First-principles data

Task: estimate the PBEsol result for Ba2SrO3 (P-3m1, No. 164) (at 3 gigapascals).
Answer: calculated E_gap 2.14 eV

Task: estimate the PBE result for W2MoO9 (Cmmm, No. 65) (uniaxial [010] strain of +1.2%).
Answer: calculated E_gap 0.17 eV

Task: estimate the HSE06@PBE result for HfZr2GeO8 (P-4m2) (at 16 GPa).
Answer: calculated E_gap 2.78 eV

Q: What does HSE06@PBE give for In3Ga3S2Se4 (Cm, No. 8) (uniaxial [100] strain of -3%)?
A: The calculated E_gap is 1.21 eV.

Task: estimate the HSE06@PBE result for Ga3P2As (Imm2, No. 44).
Answer: calculated E_gap 2.13 eV

Q: What does r2SCAN give for ZrNbMo2 (P2/m, No. 10)?
A: The calculated E_gap is 0.00 eV.

Task: estimate the GW (G₀W₀@PBE) result for O3-sodium cobalt oxide (R-3m, No. 166) (at 20 gigapascals).
Answer: calculated E_gap 2.16 eV

Q: What does r2SCAN give for CdZnCl4 (P2/m, No. 10)?
A: The calculated E_gap is 4.33 eV.

Q: What does GW (G₀W₀@PBE) give for In2SeS (P-6m2, No. 187)?
A: The calculated E_gap is 1.14 eV.

Task: estimate the PBE0@PBE result for Sn3S5Se (P3m1, No. 156) ((0001) biaxial strain, ε_∥ = +1.5%, ε_⊥ = 0).
Answer: calculated E_gap 2.29 eV

In the lab, unstrained Ir (fcc, Fm-3m) shows a band gap of 0 eV (a metal, no gap).
Task: estimate the r2SCAN result for hexagonal close-packed iridium ((0001) biaxial strain, ε_∥ = +2%, ε_⊥ = 0).
Answer: calculated E_gap 0.00 eV

In experiments on unstrained Ba2YInSe5 (Cmc21), the band gap is 2.31 eV (powder, diffuse reflectance).
Q: What does PBE0@PBE give for Ba2YInSe5 (Cmc21, No. 36) ((001) biaxial strain, ε = +4.5%)?
A: The calculated E_gap is 2.35 eV.